Computed values

1. NiH in Fm-3m, neutral H vacancy, 32-atom cell: PBEsol average DOS within approximately ±0.4 eV of the Fermi level 0.539 states/eV per atom
2. PdNi in No. 166, (10-10) facet, 3.8 Å thick layer: PBEsol γ<sub>surf</sub> 2.1 J/m²
3. δ-titanium(II) hydride in No. 225: r2SCAN cell length a 4.409 Å, ρ 3.865 g/cc, mean nearest-neighbour distance 1.909 Å, shortest interatomic distance 1.909 Å [measured: a = 4.44 Å (fcc), density = 3.75 g/cm³ (fcc)]
4. lead monoselenide in No. 63, 2D sheet, 3L: rev-vdW-DF2 computed band-gap energy 1.0 eV [measured: bulk PbSe (Fm-3m): band gap = 0.26 eV (295 K, optical absorption edge)]
5. A-type yttrium sesquioxide in No. 164, N substitutional on O (N<sub>O</sub>) (6-fold site), 16.7% N substitution: r2SCAN computed largest energy gap near the Fermi level 2.760 eV, computed highest occupied to lowest unoccupied eigenvalue gap 0.259 eV [measured: undoped Y2O3 (Ia-3): band gap = 5.6 eV (approximate value)]
6. Pt<sub>2</sub>GeSi in No. 11, (010) facet, 3.6 Å thick layer: PBEsol γ<sub>surf</sub> 1.1 J/m²
7. Al3As2Sb in Imm2, (100) surface, 4.1 Å film: HSE06@PBE computed minimum vertical band gap 2.542 eV
8. MgCuAs in P4/nmm, (001) surface, 19.0 Å film: RPBE (remark: doubtful: it includes the strain energy of another functional's geometry) γ<sub>surf</sub> 0.5 J/m²
9. elemental potassium, (001) surface slab, ca. 8 Å thick, outermost potassium exchanged for cesium: PW91 electron work function 1.9 eV
10. MgCd3Zn4Se8 in P3m1: HSE06@PBE computed band-gap energy 1.7 eV
11. chromic bromide, 2D sheet: PBEsol VBM depth below vacuum 6.1 eV
12. CsCl-type IrGa in Pm-3m, (110) surface, 10.8 Å film: HSEsol computed band-gap energy 0.0 eV
13. monostrontium ruthenate in No. 62, (001) facet, 5.6 Å thick layer: PBE (remark: doubtful: differences from other cells or methods may come from unequal k-meshes, smearings or other settings) largest local magnetic moment (spin contribution) 0.931 Bohr magnetons
14. Al<sub>5</sub>SbP<sub>2</sub>As<sub>2</sub> in No. 1: PBEsol average distance from Sb to its 4 nearest neighbors 2.625 Å
15. CoNiSi<sub>4</sub> in No. 166, (11-20) facet, 7.5 Å thick layer: rev-vdW-DF2 average DOS within approximately ±0.2 eV of the Fermi level 0.390 states/eV per atom
16. Y<sub>2</sub>CH<sub>2</sub> in No. 164: PET-OMAD-S (machine-learned potential) formation energy from the elements -0.6 eV atom⁻¹
17. Sc<sub>3</sub>InAlN<sub>5</sub> in No. 107, (110) facet, 6.7 Å thick layer: PBEsol VBM depth below vacuum 3.9 eV
18. LiBaGaP2 in I-4m2, (100) surface, 7.9 Å film: PBEsol γ<sub>surf</sub> 0.8 J/m²
19. Al4SbAs3 in P-43m, neutral Sb vacancy, 32-atom cell: PBEsol+D3(BJ) (remark: doubtful) total magnetization of the cell 0.943 Bohr magnetons
20. LaY<sub>2</sub>LuO<sub>6</sub> in No. 156: r2SCAN0 computed largest energy gap near the Fermi level 6.610 eV, computed highest occupied to lowest unoccupied eigenvalue gap 6.610 eV
21. elemental bismuth, (0001) surface slab, film thickness ~8 Å: WC average DOS within approximately ±0.2 eV of the Fermi level 0.124 states/eV per atom
22. InAlN<sub>2</sub> in No. 26, ε<sub>biaxial</sub> = +0.8%, strain plane (001) in the ordered-cell basis: HSE06+D3(BJ) computed largest energy gap near the Fermi level 2.352 eV, computed highest occupied to lowest unoccupied eigenvalue gap 2.352 eV [measured: Al0.5In0.5N (alloy, wurtzite, P63mc): optical gap = 2.56 eV (film, sputtered on sapphire, degenerate n-type 10^20-10^21 cm-3, Burstein-Moss shifted)]
23. RuAl<sub>2</sub> in No. 139: PBE cell length a 3.150 Å, unit-cell edge length c 8.468 Å
24. HfZr<sub>3</sub>N<sub>4</sub> in No. 187, (11-20) facet, 6.3 Å thick layer: vdW-DF (remark: doubtful: it includes the strain energy of another functional's geometry) γ<sub>surf</sub> 2.5 J/m²